Simulation summary

lead tin molybdenum oxide (PbSnMoO6) [P312]; SevenNet-0 (machine-learned potential) (remark: without LO-TO splitting); highest Γ-point phonon frequency 695 cm-1
GaAlAsSb [R3m], +2% equibiaxial strain in (10-10), other strain components zero; PET-MAD-S 1.6 (machine-learned potential) (remark: without LO-TO splitting); highest Γ-point phonon frequency 316 cm-1
ordered Ge0.125Si0.875 [Pm], +2.4% [001] uniaxial strain, lateral dimensions fixed; PET-MAD-S 1.6 (machine-learned potential) (remark: without LO-TO splitting); highest Γ-point phonon frequency 490 cm-1
In3PAs2 [Pmm2], (001) plane strained biaxially by -1%; GFN1-xTB (tight binding) (remark: without LO-TO splitting); highest Γ-point phonon frequency 339 cm-1
GeSi2 [P-3m1], (0001) plane strained biaxially by +2%; PBEsol (remark: without LO-TO splitting); highest Γ-point phonon frequency 482 cm-1
MoSiC2 [P63mc]; PET-OMat-S (machine-learned potential) (remark: without LO-TO splitting); highest Γ-point phonon frequency 762 cm-1
Ge2Si [Imm2]; LDA (remark: without LO-TO splitting); highest Γ-point phonon frequency 411 cm-1
hafnium zirconium nitride (HfZrN) [Pm]; PET-OMat-S (machine-learned potential) (remark: without LO-TO splitting); highest Γ-point phonon frequency 511 cm-1
HfZrN2 [P-6m2], -3.6% biaxial strain in the (0001) plane; PBEsol (remark: without LO-TO splitting); highest Γ-point phonon frequency 661 cm-1
ordered Sc0.5Ga0.5N [P3m1]; PBE (remark: without LO-TO splitting); highest Γ-point phonon frequency 601 cm-1
wurtzite AlN [P63mc], on the lattice of WN; PBEsol (remark: without LO-TO splitting); highest Γ-point phonon frequency 856 cm-1; vs experiment: AlN (F-43m): highest zone-centre phonon = 646 cm⁻¹ (film, infrared spectroscopic ellipsometry)
scandium antimonide (ScSb) [Fm-3m], fixed ScAs cell; LDA (remark: without LO-TO splitting); highest Γ-point phonon frequency 322 cm-1
ordered HgS0.6Se0.4 [I-4m2]; Stillinger-Weber (force field) (remark: without LO-TO splitting); highest Γ-point phonon frequency 344 cm-1
gallium antimonide (GaSb) [I-4m2], -2.25% axial strain in the [110] direction; RPBE (remark: without LO-TO splitting); highest Γ-point phonon frequency 127 cm-1; vs experiment: unstrained GaSb (zinc blende, F-43m): highest zone-centre phonon = 225.6 cm⁻¹ (Raman scattering)
damiaoite (PtIn2); PBE (remark: without LO-TO splitting); highest Γ-point phonon frequency 130 cm-1
W-Mo compound W2Mo [Fmmm]; r2SCAN (remark: without LO-TO splitting); highest Γ-point phonon frequency 231 cm-1
zirconium beryllium silicide (ZrBeSi) [P63/mmc], (11-20) plane strained biaxially by -1%; PBEsol (remark: without LO-TO splitting); highest Γ-point phonon frequency 701 cm-1
rubidium yttrium sulfide (RbYS2) [R-3m]; PET-OMAD-S (machine-learned potential) (remark: without LO-TO splitting); highest Γ-point phonon frequency 265 cm-1
AgSbSeTe [P3m1], (0001) plane strained biaxially by -1%; MACE-MPA-0 (machine-learned potential) (remark: without LO-TO splitting); highest Γ-point phonon frequency 141 cm-1
Mn-Sn compound MnSn2 [I4/mcm]; CHGNet 0.3.0 (machine-learned potential) (remark: without LO-TO splitting); highest Γ-point phonon frequency 161 cm-1
lithium barium phosphide (LiBaP) [P-6m2]; PBEsol (remark: without LO-TO splitting); highest Γ-point phonon frequency 381 cm-1
tungsten molybdenum sulfide (W2MoS6) [P3m1], (0001) plane strained biaxially by -3%; PET-MAD-S 1.6+D3(BJ) (machine-learned potential) (remark: without LO-TO splitting); highest Γ-point phonon frequency 461 cm-1
magnesium sulfide (MgS) [P63mc]; PBE (remark: without LO-TO splitting); highest Γ-point phonon frequency 409 cm-1; vs experiment: MgS (Fm-3m): highest zone-centre phonon = 240 cm⁻¹ (infrared spectroscopy)
Li4H3O3Cl [P21/m]; PBE (remark: without LO-TO splitting); highest Γ-point phonon frequency 3692 cm-1
trigonal Te, (0001) plane strained biaxially by +1%; PBE+D3+SOC (remark: without LO-TO splitting); highest Γ-point phonon frequency 127 cm-1; vs experiment: unstrained Te (trigonal, P3121): highest zone-centre phonon = 140 cm⁻¹ (300 K, Raman scattering)
hafnium niobium nitride (HfNbN2) [Cm]; PET-MAD-S 1.6 (machine-learned potential) (remark: without LO-TO splitting); highest Γ-point phonon frequency 558 cm-1
titanium oxide (TiO2) [P3221]; PET-OMAD-S (machine-learned potential) (remark: without LO-TO splitting); highest Γ-point phonon frequency 967 cm-1; vs experiment: TiO2 (rutile, P42/mnm): highest zone-centre phonon = 826 cm⁻¹ (Raman)
Ge [Cmcm]; PBE (remark: without LO-TO splitting); highest Γ-point phonon frequency 290 cm-1; vs experiment: Ge (Fd-3m): highest zone-centre phonon = 301 cm⁻¹ (Raman spectroscopy)
alpha-B [R-3m], -1.6% biaxial strain in the (10-10) plane; PBEsol (remark: without LO-TO splitting); highest Γ-point phonon frequency 1230 cm-1
ordered MgS0.5Se0.5 [P3m1], under 4 GPa; PBE (remark: without LO-TO splitting); highest Γ-point phonon frequency 357 cm-1
CdHgSTe [P3m1], (0001) plane strained biaxially by +1%; Stillinger-Weber (force field) (remark: without LO-TO splitting); highest Γ-point phonon frequency 323 cm-1
ordered Ge0.5Si0.5O2 [Cmmm], +1.2% axial strain in the [001] direction; PBEsol (remark: without LO-TO splitting); highest Γ-point phonon frequency 872 cm-1